crystal & expt. & method & cell volume per atom [Å³ per atom] \\
\hline
hcp Co & volume 11.07 Å³/atom (diffraction) & MACE-MPA-0 (machine-learned potential) & 11 \\